First-principles data

| compound | space group | case | functional | remark | result | expt. |
|---|---|---|---|---|---|---|
| LaCoSn2 intermetallic | Cmcm | (131) facet | DFT-r2SCAN | on (131), next to Co and La | dissociative chemisorption energy of NH3 with fragments on neighbouring sites at the r²SCAN level -1.14 eV | - |
| RaHfTe3 (radium hafnium telluride) | Cmcm | - | r2SCAN+rVV10 | - | computed band gap 0.00 eV | - |
| Mg4NiRh6Bi6 intermetallic | Im-3m | - | r2SCAN+rVV10 | - | net spin moment 0.00 Bohr magnetons per atom | - |
| Y3Bi5O12 (yttrium bismuth oxide) | Fmm2 | - | DFT-r2SCAN | - | enthalpy of formation -2.22 eV/atom | - |
| Co4Ge3As | Pm | (011) surface | PET-MAD | - | ΔE_ads of undissociated H2 (relaxed and computed with an ML potential) -0.26 eV | - |
| Fe2O3 | Ia-3 | - | r2SCAN+U | - | net spin moment 0.00 Bohr magnetons per atom | Fe2O3 (maghemite (γ)): saturation moment per atom 0.486 μB (0 K) |
| Y3Ru2ZnN (yttrium ruthenium zinc nitride) | Fd-3m | - | DFT-r2SCAN | - | bulk modulus 122 GPa | - |
| GeSi2N4 | P2_1/m | - | DFT-r2SCAN | - | shear modulus 114 GPa; modulus of elasticity 294 GPa | - |
| spinel-type MoLi2O4 | - | - | DFT-r2SCAN | - | cell volume per atom 10.6 Å³ per atom | MoLi2O4 (R-3): volume 13.49 Å³/atom (150 K, diffraction) |
| Ga18PdLa6Ca5O6S36 | P1 | - | DFT-HSE06 | - | computed E_g (with SOC) 2.58 eV; volumetric mass density 3.80 g/cm³; energy above the convex hull of competing phases 10 meV/atom | - |
| ZnSnP2 | Cm | - | DD-RSH-CAM with spin-orbit coupling | - | computed band gap 1.14 eV | ZnSnP2 (chalcopyrite, I-42d): band gap 1.64 eV (photoelectrochemical measurement) |
| AlO2H | C2/m | - | DFT-r2SCAN | - | cell volume per atom 7.6 Å³ per atom | AlO2H (Pnma): volume 7.38 Å³/atom (diffraction) |
| Ag4ZrO5 (silver zirconium oxide) | C2/m | neutral vacant O site | DFT-r2SCAN | - | net moment change per monovacancy (ΔM_vac) 2.07 μB | - |
| LiBiS2 | I41/amd | - | r2SCAN+rVV10 | - | cell volume per atom 21.3 Å³ per atom | - |
| SnAgCaKO4 | P2_1/c | - | r2SCAN+rVV10 | - | shear modulus 36 GPa; modulus of elasticity 97 GPa | - |
| Y2WO6 | P2/c | - | DFT-r2SCAN | - | enthalpy of formation -3.33 eV/atom | formation enthalpy -2929 kJ/mol |